Crystal & Space group & Case & Method & Calculated bandgap [eV] & measured \\
\hline
HgZnCl₄ & - & two-dimensional structure & HSE06 & 3.80 & - \\
BaSrMn₂O₆ & P6̄m2 & without spin polarization & PBEsol+U & 0.00 & - \\
HfSiO4 & Cmmm & - & LDA & 1.78 & HfSiO4 (amorphous): band gap 6.0 eV \\
defect chalcopyrite HgGa₂S₄ & I4̄ & +2% [001] uniaxial strain & HSE06@PBE & 2.67 & unstrained HgGa2S4 (I-4): band gap 2.84 eV \\
WMo & P2/m & - & PBEsol & 0.00 & - \\
Au₂WS₄ & P4̄2m & -3% [110] uniaxial strain & GW (G0W0@PBEsol) & 1.18 & - \\
WSSe & P3̄m1 & - & PBE0 & 1.93 & WSSe (P3m1): optical gap 1.9 eV (film, 1 layer, 0 K, photoluminescence) \\
Ga2AlAs3 & I-4m2 & - & PBE0@PBE & 1.92 & - \\
ScInSb₂Te₆ & - & two-dimensional structure & HSEsol & 0.62 & - \\
HfTi₃O₈ & Cmmm & (010) plane strained biaxially by -1.5% & GFN1-xTB (tight binding) & 1.47 & - \\
IrCuAl5 & Cm & - & PBEsol & 0.00 & - \\
Hf₃NbO₈ & Pm3̄m & 3 GPa & SCAN & 0.00 & - \\
WNb & Pm3̄m & - & rev-vdW-DF2 & 0.00 & - \\
CdZn₂Sn & F4̄3m & - & PW91 & 0.00 & - \\
BeCdSi₂P₄ & I4̄ & 12 GPa & HSE06@PBE & 1.84 & - \\
14H-SiC & - & (101̄0) plane strained biaxially by -1.5% & PBEsol & 1.56 & unstrained SiC (6H, P63mc): band gap 2.86 eV (300 K) \\